Computed values

As measured, LuPO4 (I41/amd) has a = 6.792, c = 5.954 Å (zircon). According to HSE06, xenotime-type LuPO4 has a unit cell dimension a of 6.827 Å and a lattice parameter c of 5.952 Å.
Measurements on KI (Fm-3m) find a volume of 43.78 Å³/atom (diffraction). At the PBE level, KI [Fm-3m] shows a V/N of 46.3 Å3/atom.
When Pb3Y5 (P63/mcm) is measured, the formation enthalpy is -518.4 kJ/mol (high-temperature direct synthesis calorimetry). At the r2SCAN0 level, Pb3Y5 [P63/mcm] shows a ΔHf of -0.84 eV per atom.
At the B3LYP level, chalcopyrite MnGeAs2 shows a ΔHf of -0.26 eV per atom.
In experiments on PbBrF (P4/nmm), a = 4.18, c = 7.59 Å. At the r2SCAN+D4 level, matlockite-type PbBrF shows a unit cell dimension a of 4.174 Å and a lattice parameter c of 7.634 Å.
In experiments on KMnF3 (Pm-3m), the ordered moment is 5 μB (perovskite, for Mn). At the revPBE+D3 level, cubic perovskite KMnF3 [Pm-3m] shows a spin moment of manganese of 4.16 Bohr magnetons.
According to r2SCANh, Zn2MoO4(SeO3) [P21] (on the r2SCAN structure) has a computed direct gap Eg^dir of 5.05 eV.
Experiment gives CoSe2 (Pa-3) a Debye temperature of 345 K (calorimetric, low-temperature specific heat). At the optB88-vdW level, cubic CoSe2 shows a compressional wave velocity vp of 5.24 km/s, a S-wave velocity VS of 3.04 km/s and a Debye temperature θD of 390 K.